Formula & Space group & System & Method & Volume [Å³/atom] & expt. \\
\hline
Na$_2$NbO$_6$Ta & R$\bar{3}$ & - & MACE-MPA-0+D3(BJ) (machine-learned potential) & 12.0 & - \\
HgPbS$_2$ & R$\bar{3}$m & under 8 GPa pressure & PET-OMAD-S (machine-learned potential) & 20.6 & - \\
S$_2$W & P6$_3$/mmc & - & LDA & 17.1 & volume = 17.68 Å³/atom (diffraction) \\
ordered AlAs$_{0.8}$Sb$_{0.2}$ & I$\bar{4}$m2 & +0.5% isotropic strain within the (001) plane & PBE+D3(BJ) & 24.1 & - \\
MoRu$_4$ & P$\bar{6}$m2 & +2% isotropic strain within the (0001) plane & PBEsol & 14.1 & - \\
BaCd$_2$P$_2$ & P$\bar{3}$m1 & +1.6% isotropic strain within the (0001) plane & PET-OMat-S (machine-learned potential) & 26.8 & - \\
PbSi9 & R3m & at 6 GPa & PET-MAD-S 1.6 (machine-learned potential) & 20.4 & - \\
HfLi$_5$P$_3$ & C2/c & -0.8% isotropic strain within the (001) plane & CHGNet 0.3.0+D3(BJ) (machine-learned potential) & 16.5 & - \\
SnSi5C6 & P3m1 & - & PBE & 11.4 & - \\
monoclinic O$_6$Sr$_2$WZn & - & +0.75% isotropic strain within the (001) plane & PET-OMat-S (machine-learned potential) & 13.2 & unstrained O6Sr2WZn (P21/c): volume = 12.52 Å³/atom (diffraction) \\
Bi2IrAlO6 & P4/mmm & - & PBEsol & 11.5 & - \\
ordered CdS$_{0.5}$Se$_{0.5}$ & P3m1 & - & PET-OMat-S (machine-learned potential) & 28.0 & - \\
wurtzite AlAs & P6$_3$mc & +1.2% isotropic strain within the (10$\bar{1}$0) plane & GFN1-xTB (tight binding) & 22.0 & unstrained AlAs (F-43m): volume = 22.67 Å³/atom (diffraction) \\
SrLaGaO4 & I4mm & +2% uniaxial strain along [110] & PET-OMAD-S+D3(BJ) (machine-learned potential) & 13.1 & - \\
InN$_3$Sc$_2$ & C2/m & -0.8% isotropic strain within the (001) plane & LDA & 11.2 & - \\
MoNbRu$_6$ & P4/mmm & +3% isotropic strain within the (001) plane & rev-vdW-DF2 & 14.7 & - \\